## hexagonal tungsten silicide (P6_222, no. 180), +2% (10-10) biaxial strain, out-of-plane dimension fixed
PET-MAD-S 1.6+D3(BJ) (machine-learned potential) results
remark: without LO-TO splitting
highest Γ-point phonon frequency: 415 cm-1
expt.: WSi2 (I4/mmm): highest zone-centre phonon 450 cm⁻¹ (film, Raman scattering)

## Hg3Zn2Te5 (I-4m2, no. 119)
r2SCAN meta-GGA results
formation energy from the elements: -0.33 eV atom⁻¹

## CsCl-type strontium monoxide
HSE06 hybrid DFT results
computed bandgap energy: 4.24 eV
expt.: SrO (Fm-3m): band gap 5.77 eV

## H2AlBr5 (P1)
r²SCAN+D3(BJ) results
electron effective mass m*: 0.43 m_e

## AlInZnTe4 (I-4, no. 82)
r2SCAN meta-GGA results
lattice constant a: 6.197 angstrom
lattice constant c: 11.99 angstrom
mass density: 5.176 g/cc
average distance from each atom to its closest neighbor: 2.667 angstrom

## orthorhombic osmium diboride (Pmmn, no. 59)
rMS-RPBEl results
volume per atom: 9.2 A^3/atom
expt.: volume 9.18 Å³/atom (diffraction)

## TlLi2SbBr6 (R-3, no. 148)
r2SCAN meta-GGA results
remark: without LO-TO splitting
highest Γ-point phonon frequency: 251 cm-1

## Al3TiRu2 (Amm2, no. 38)
PET-OMat-S (machine-learned potential) results
volume per atom: 14.5 A^3/atom